Calculated properties

At the r²SCAN+rVV10 level, CdMgPb2Te2O12 (P-3, trigonal) shows a formation enthalpy of -1.34 eV/atom.
At the r2SCAN meta-GGA level, LuRuAl (Pnma) shows a formation enthalpy of -0.63 eV/atom.
According to r²SCAN+rVV10, CuCsSiS3 (C2/m, monoclinic) has a formation enthalpy of -0.92 eV/atom.
At the r²SCAN+rVV10 level, K29Li3Si32 (R-3) (no spin) shows a formation enthalpy of -0.15 eV/atom.
According to r2SCAN meta-GGA, Ga2Cu3Ni6Si (I4/mmm, tetragonal) has a formation enthalpy of -0.29 eV/atom.
At the r2SCAN meta-GGA level, CuTbBaSeS2 (Cmcm, orthorhombic) shows a formation enthalpy of -1.93 eV/atom.
According to HSE06 hybrid DFT, AgZn2InS4 (Pmn21) has a formation enthalpy of -0.75 eV/atom.
At the r2SCAN meta-GGA level, Ca5TlGe9O24 (P1, triclinic) shows a formation enthalpy of -2.20 eV/atom.
According to r2SCAN meta-GGA, Y2ThNi9 (R-3m) has a formation enthalpy of -0.37 eV/atom.
At the r2SCAN meta-GGA level, Ga27As25N2 (P1, triclinic) shows a formation enthalpy of -0.41 eV/atom.
According to DFT (PBEsol), Re2Mo3C (P4132, cubic) has a formation enthalpy of -0.02 eV/atom.
At the r2SCAN meta-GGA level, wollastonite (monocalcium silicate) (P-1, triclinic) shows a formation enthalpy of -3.28 eV/atom. As measured, CaSiO3 (P-1) has a formation enthalpy of -378.6 kcal/mol (β (wollastonite), 298 K).
According to HSE06+D3, BiLuO4 (C2/c, monoclinic) has a formation enthalpy of -2.07 eV/atom.
According to r²SCAN+rVV10, rhombohedral KNbO3 (R3m) has a formation enthalpy of -2.83 eV/atom. In experiments on KNbO3 (orthorhombic perovskite, Amm2), the formation enthalpy is -1336 kJ/mol (powder, 298 K, oxide melt solution calorimetry with thermochemical cycle).
At the r2SCAN meta-GGA level, CoPt4 (I4/mmm) shows a formation enthalpy of -0.08 eV/atom.
At the HSE06+D3 level, InBi3Se6 (R3m, rhombohedral) shows a formation enthalpy of -0.47 eV/atom.
According to HSE06 hybrid DFT, MgTa2O6 (magnesium ditantalate) (P42/mnm, tetragonal) has a formation enthalpy of -2.97 eV/atom.
At the r2SCAN meta-GGA level, Bi3La2Ba2 (R-3m, rhombohedral) shows a formation enthalpy of -1.11 eV/atom.
According to r2SCAN meta-GGA, Ga3Zr6Si (Amm2, orthorhombic) has a formation enthalpy of -0.70 eV/atom.
At the r2SCAN meta-GGA level, TiBi2TeO8 (P-1, triclinic) shows a formation enthalpy of -1.78 eV/atom.
At the r2SCAN meta-GGA level, SrPbO3 (strontium metaplumbate) (R-3c, rhombohedral) shows a formation enthalpy of -1.91 eV/atom. In experiments on SrPbO3 (Pnma), the formation enthalpy is -949.4 kJ/mol (powder, 298.15 K, isoperibol solution calorimetry in 6M HCl).
At the r2SCAN meta-GGA level, Bi2MgO4 (C2/m) shows a formation enthalpy of -1.72 eV/atom.
According to r²SCANh, In12BeHg5Cu12S30 (P1, triclinic) has a formation enthalpy of -0.62 eV/atom.
According to r2SCAN meta-GGA, TiHf2O6 (Pbcn, orthorhombic) has a formation enthalpy of -3.62 eV/atom.